Calculated properties

Compound  Symmetry  Case  Functional  Remark  Volume [Å³ per atom]  observed
Pb2TeS  R-3m, rhombohedral  +3% (0001) biaxial strain  PET-OMat-S (machine-learned potential)  -  31.8  -
TaNbN2  C2  -  PET-MAD-S 1.6 (machine-learned potential)  -  11.5  -
orthorhombic CaH2  -  -2.4% (010) biaxial strain  PBE+D3(BJ)  -  11.0  unstrained CaH2 (Pnma): volume = 12.25 Å³/atom (150 K, diffraction)
MgCd2ZnTe4  Cm  -  MACE-MPA-0+D3(BJ) (machine-learned potential)  -  33.0  -
TaSiC2  P6_3mc, hexagonal  -  r2SCAN meta-GGA  -  12.3  -
TaAsI  P-6m2, hexagonal  -  PBE+D3(BJ)  -  22.8  -
Nb5VN6  P-6m2, hexagonal  +1% (11-20) biaxial strain  DFT (PBE)  -  10.5  -
Ba3P  P6_3/mcm, hexagonal  P = 4 GPa  MACE-MPA-0 (machine-learned potential)  -  41.5  -
spinel Co3O4  -  -  DFT (PBE)  not the ground state  9.5  volume = 9.43 Å³/atom (301 K, diffraction)
HfSi5N8  Pm  -  DFT (PBEsol)  -  11.4  -
Ti3ZrN4  C2/m, monoclinic  -  GFN1-xTB (tight binding)  -  9.4  -
rock-salt ZrN  Fm-3m, cubic  -  optB86b-vdW  -  12.0  volume = 11.99 Å³/atom (diffraction)
HfTiCN  R3m, rhombohedral  -  DFT (PBEsol)  -  10.8  -
Zn2STe  P3m1  -0.75% biaxial strain in the (11-20) plane  PET-OMat-S (machine-learned potential)  -  24.6  -
RuSi  P6_3/mmc, hexagonal  wurtzite-type initial configuration  PET-OMat-S (machine-learned potential)  -  17.1  -
Sn2Si3  R3m, rhombohedral  -  DFT (PBE)  -  26.1  -
In3As2Sb  I-4m2  -  AM05  -  30.6  -
SrBaNb2O6  P4/mmm  -  DFT-LDA  -  13.0  -
Na6PBi  P-6m2  -  DFT (PBEsol)  -  26.8  -
zinc-blende GaBi  F-43m  -1.6% uniaxial strain along [001]  PET-OMat-S (machine-learned potential)  -  33.7  -
TiZrGe2  Pmma, orthorhombic  -  DFT (PBEsol)  -  17.1  -
ZnPtY2  P4/mmm, tetragonal  +0.5% (001) biaxial strain  BLYP  -  22.8  -
GeSiO4  P6_3, hexagonal  P3 atomic arrangement with 100% mixed pairs  SevenNet-0 (machine-learned potential)  -  17.0  -
WTi3Si4  Pmm2  at 8 GPa  PET-OMat-S (machine-learned potential)  -  14.2  -
AlGa3P4  Amm2, orthorhombic  P = 4.5 GPa  DFT (PBEsol)  -  19.2  -
SnGe2Te3  I4/mmm, tetragonal  P = 1.5 GPa  PET-OMat-S (machine-learned potential)  -  28.2  -
L10 PtCo  P4/mmm, tetragonal  -  DFT (PBEsol)  -  12.9  volume = 13.34 Å³/atom (diffraction)
Ge2SSe  R-3m, rhombohedral  -  DFT (PBEsol)  -  20.2  -
MgSiPAs  R3m  -  DFT (PBEsol)  -  22.2  -
PbBaCs2Br6  P4/mmm, tetragonal  -  PBE+D3  -  45.9  -
VZrTiN3  P3m1  -  PET-OMat-S (machine-learned potential)  -  10.2  -
Zn2As3I  C2/c  -1.5% uniaxial strain along [010]  DFT (PBE)  -  24.1  -